First-principles data

r²SCAN gives the (11-20) face of GeSb2Se4 [R-3m, #166] (7.7 Å thick film) a calculated band gap of 0.80 eV.

GGA-PBE predicts that the (110) face of Ag3Ni [P4/mmm, #123] (8.0 Å thick film) has a calculated band gap of 0.00 eV.

PBE0 predicts that SnSe2 [Fdd2, #43] has a calculated band gap of 2.67 eV. When SnSe2 (trigonal, P-3m1) is measured, the band gap is 0.97 eV (indirect).

PBE0@PBE gives the (11-20) face of ordered Mg0.5Zn0.5O [P3m1, #156] (9.9 Å thick film) a calculated band gap of 4.51 eV. Experimentally, Mg0.5Zn0.5O (alloy) has a band gap of 4.5 eV (film).

r²SCAN predicts that the (100) face of PaSb2 [P4/nmm, #129] (6.4 Å thick film) has a calculated band gap of 0.00 eV.

r²SCAN gives MgPbSe2 [R-3m, #166] a calculated band gap of 1.07 eV.

GGA-PBEsol gives the (11-20) face of BGaAlSb3 [P3m1, #156] (8.3 Å thick film) a calculated band gap of 0.42 eV.

PBE0@PBE gives the (10-10) face of wurtzite GaAs (10.5 Å thick film) a calculated band gap of 2.19 eV. As measured, bulk GaAs (F-43m) has a band gap of 1.43 eV (bulk).

GGA-PBEsol predicts that ordered CdS0.75Te0.25 [Pmm2, #25] has a calculated band gap of 0.39 eV.

GGA-PBE predicts that the (0001) face of AuMg3 [P63/mmc, #194] (12.8 Å thick film) has a calculated band gap of 0.00 eV.

GGA-PBE predicts that the (11-20) face of AgHF2 [R-3m, #166] (9.3 Å thick film) has a calculated band gap of 1.79 eV.

GGA-PBE predicts that the (11-20) face of Zn2CaSb2 [P-3m1, #164] (8.8 Å thick film) has a calculated band gap of 0.74 eV. When bulk Zn2CaSb2 (P-3m1) is measured, the band gap is 0.26 eV (polycrystal, thermal gap from the Seebeck maximum).

r²SCAN predicts that the (100) face of BiBaO2Cl [Cmcm, #63] (5.8 Å thick film) has a calculated band gap of 3.15 eV. Measurements on bulk BiBaO2Cl (Cmcm) find a band gap of 3.71 eV (powder, UV-vis diffuse reflectance).

PBE0@PBE predicts that a 2D sheet of Ge2CO2 [I-4m2, #119] (5-layer-thick film) has a calculated band gap of 3.63 eV.

HSE06@PBE predicts that the (11-20) face of ordered Si0.5Ge0.5 [R3m, #160] (H-passivated thin film, t = 6.0 Å) has a calculated band gap of 2.08 eV. In the lab, Si0.5Ge0.5 (alloy, amorphous) shows an optical gap of 1.45 eV (film, hydrogenated a-Si,Ge:H, about 50 at.% Ge, glow discharge, Tauc plot).

HSE06@PBE predicts that ZnSO4 [I-4, #82] has a calculated band gap of 6.43 eV.

GGA-PBE gives the (001) face of Zr2Au [I4/mmm, #139] (11.4 Å thick film) a calculated band gap of 0.00 eV.

HSE06@PBE predicts that BaSO3 [P21/m, #11] has a calculated band gap of 5.81 eV.

PBE0@PBE gives the (11-20) surface of MgGeN2 [P3m1] (16.0 Å film) a calculated band gap of 2.54 eV. Experimentally, MgGeN2 (Pna21) has a band gap of 4.28 eV (film, optical transmittance).

HSE06@PBE gives NaBiSO [I41md] a calculated band gap of 0.85 eV.

LDA predicts that the (010) face of PdPtTe4 [P21/c, #14] (6.8 Å thick film) has a calculated band gap of 0.21 eV.

GGA-PBE gives the (001) surface of SnF2 [P41212] (6.4 Å film) a calculated band gap of 2.86 eV.

optB88-vdW predicts that the (0001) face of Mg3P2 [P-3m1, #164] (13.0 Å thick film) has a calculated band gap of 1.65 eV. When bulk Mg3P2 (Ia-3) is measured, the band gap is 1.6 eV (approximate value).

r2SCAN+D3(BJ) gives a sheet of ZrSSe [C2/m] (2 layers) a calculated band gap of 0.87 eV. When bulk ZrSSe (alloy, P-3m1) is measured, the band gap is 1.32 eV (optical absorption).